Computed values

When MgCd$_5$SSe$_5$ in P3m1, no. 156 is calculated with LDA, the theoretical E$_g$^dir is 0.646 eV. When NiCuAl$_4$Ru$_6$ in P3m1, no. 156 is calculated with PET-OMat-S (machine-learned potential), the lowest q = 0 optical phonon frequency ν$_{opt}$ (minus sign if imaginary) is 26.91 cm⁻¹. Experiment gives TaSe2 (P63/mmc) a volume of 21.67 Å³/atom (diffraction). When 3R-TaSe2 in R3m is calculated with r2SCAN+D3(BJ), the cell volume per atom is 22 Å³/atom. We ran AM05 on HfSiO$_4$ in I4$_1$/amd, no. 141 and found that its theoretical E$_g$^dir is 5.756 eV. We ran PBEsol on VKS$_2$O$_8$ in C2/m, no. 12 and found that its cell volume per atom is 14 Å³/atom. When NbTaFeO$_6$ in Cm, no. 8 (120° spiral spin structure) is calculated with LDA, the total magnetic moment per atom is 0.0 Bohr magnetons per atom. When NiPd$_2$IrSi$_4$ in Pm, no. 6 is calculated with vdW-DF3-opt1, the density of electronic states g(E) within roughly 0.2 eV on either side of the Fermi level is 0.243 states/eV per atom. We ran PBEsol on Co3Ga in Cmcm (no spin) and found that its density of electronic states g(E) within roughly 0.2 eV on either side of the Fermi level is 2.146 states/eV per atom and its E − E(FM start) is 106.0 meV per Co atom. We ran PBEsol+U on C$_8$H$_{28}$F$_{10}$N$_4$O$_2$Ti$_2$ in P2$_1$/c, no. 14 (remark: not the ground state) and found that its largest atomic spin magnetic moment is 0.000 μB. We ran HSE06 on Mg2BeCd3Se6 in P3m1 and found that its theoretical bandgap is 2.0 eV. We ran r²SCAN on NiMo5Ir2 in P-4m2 and found that its cell volume per atom is 15 Å³/atom. Experimentally, FeCuLuBaO5 (P4mm) has a volume of 12.58 Å³/atom (diffraction). We ran PBEsol on FeCuLuBaO$_5$ in P4mm, no. 99 (remark: not the ground state) and found that its cell volume per atom is 12 Å³/atom. We ran r2SCAN+D3(BJ) on Ti$_3$C$_2$As in P6$_3$/mmc, no. 194 (-3% biaxial strain parallel to (10$\bar{1}$0)) and found that its theoretical bandgap is 0.0 eV. When Pb$_5$GeSe$_3$S$_3$ in P4/mmm, no. 123 is calculated with r²SCAN, the CBM effective mass is 0.18 mₑ. When Al4SnSiTe2 in I-4 (on the lattice of Al4SnSiSe2) is calculated with HSE06, the nearest-neighbor distance averaged over all atoms is 2.447 Å and the average of the 4 shortest interatomic distances from the Te site is 2.635 Å. Experimentally, Rh3YB (Pm-3m) has a volume of 14.44 Å³/atom (diffraction). When cubic perovskite Rh$_3$YB is calculated with MACE-MPA-0 (machine-learned potential), the cell volume per atom is 15 Å³/atom. We ran r²SCAN on Ba2SrCaP2O in Cmme and found that its E$_{form}$ is -1.9 eV per atom. When Ta4B3P in R-3m is calculated with r²SCAN, the cell volume per atom is 13 Å³/atom. When Al$_{10}$NiCo$_3$Ti$_2$ in Amm2, no. 38 (-1.6% [010] uniaxial strain) is calculated with PBEsol, the cell volume per atom is 13 Å³/atom. We ran HSE06 on Mg3Y2Co2 in Cmmm (+3.6% shear strain between [100] and [010]) and found that its theoretical bandgap is 0.0 eV. We ran HSE06 on Ti2MnPt2CuIn2 in P-4m2 (remark: doubtful) and found that its cell volume per atom is 16 Å³/atom. We ran PET-OMAD-S (machine-learned potential) on Al$_4$Ba in I4/mmm, no. 139 (+0.75% biaxial strain parallel to (001)) and found that its cell volume per atom is 23 Å³/atom. When unstrained MnB (FeB type, Pnma) is measured, the saturation moment per atom is 0.915 μB. We ran PBEsol on FeB-type MnB (+0.75% biaxial strain parallel to (010)) and found that its total magnetic moment per atom is 0.9 Bohr magnetons per atom. When alpha-tetrathiafulvalene (C$_6$H$_4$S$_4$) in P2$_1$/c, no. 14 (+1% biaxial strain parallel to (001)) is calculated with HSE06+D3(BJ), the theoretical E$_g$^dir is 2.248 eV and the hole conductivity effective mass (directional harmonic mean) is 2.092 mₑ.